Computed values

Formula & Symmetry & Case & measured & Method & Calculated bandgap energy [eV] \\
\hline
ScAuSn & P6$_3$mc & (10$\bar{1}$0)-oriented surface, 15.7 Å film & - & HSEsol & 0.00 \\
TaSe$_2$ (tantalum diselenide) & R$\bar{3}$m & - & TaSe2 (P63/mmc): band gap 0 eV (a metal, no gap) & optB88-vdW & 0.00 \\
Mg$_5$LaAg$_4$ & P4/mmm & (110)-oriented surface, 9.3 Å film & - & HISS & 0.00 \\
LaYO$_3$ (lanthanum yttrium oxide) & R$\bar{3}$ & - & - & mTASK & 6.14 \\
Ca$_2$SF$_2$ & - & thin film exposing the (11$\bar{2}$0) face, about 10 Å thick (on the ordered crystal's own axes) & - & r2SCAN meta-GGA & 3.57 \\
Zr$_3$TiRh$_4$ & P4/mmm & (110)-oriented surface, 11.0 Å film & - & HSE06 hybrid DFT & 0.00 \\
BaPdO3 & C2/m & (100) surface, 9.7 Å film & - & HISS & 4.15 \\
BaPtAl$_2$ & R3m & (11$\bar{2}$0)-oriented surface, 10.9 Å film & - & rev-vdW-DF2 & 0.00 \\
Ba$_4$SnP & P4/mmm & (101)-oriented surface, 4.6 Å film & - & HISS+SOC & 0.00 \\
NiRhAgCu$_3$ & I4/mmm & - & - & DFT (PBEsol) & 0.00 \\
MoAs & P-6m2 & (11-20) surface, 10.0 Å film & - & HSE06 hybrid DFT & 0.00 \\
CuIr3In8 & Pm-3m & - & - & HSE06 hybrid DFT & 0.00 \\
Sr3GeO & Pnma & - & - & BEEF-vdW & 0.36 \\
FePt$_4$Ni$_3$ & I4/mmm & - & - & r2SCAN meta-GGA & 0.00 \\
Ba$_4$Ag$_4$ZnCoO$_4$Se$_4$ & Cmmm & - & - & HSE06 hybrid DFT & 1.58 \\
GeO2 & Pnma & - & GeO2 (rutile, P42/mnm): band gap 4.68 eV (10 K, optical absorption) & evGW0@r2SCAN & 6.07 \\